Simulation summary

[r2SCAN+SOC] Ba2LaZrO6 (space group C2/m, monoclinic): mean atomic volume = 17 A^3/atom
[PET-OMAD-S (machine-learned potential)] K2MgZnSTe2 (space group Cm): mean atomic volume = 30 A^3/atom
[DFT-LDA] BaCdO2 (space group R-3m): mean atomic volume = 16 A^3/atom; vs experiment: BaCdO2 (Pnma): volume 16.86 Å³/atom (diffraction)
[PET-MAD-S 1.6 (machine-learned potential)] SrLa2S2F4 (space group I4/mmm, tetragonal), -1% biaxial strain in the (001) plane: mean atomic volume = 18 A^3/atom
[B3LYP] Ba2OsBiO6 (space group R-3), -1.5% uniaxial strain along [1-100] (remark: not the ground state; doubtful: the cells may differ in a second way, such as a distortion that only some of them made, so their differences needn't come from the stated change): mean atomic volume = 16 A^3/atom
[HSE06 hybrid DFT] KTlLi3I5 (space group Cm, monoclinic): mean atomic volume = 35 A^3/atom
[optB88-vdW] LaPtZn (space group P-6m2, hexagonal): mean atomic volume = 23 A^3/atom
[DFT (PBEsol)] RuPt (space group P4/nmm): mean atomic volume = 14 A^3/atom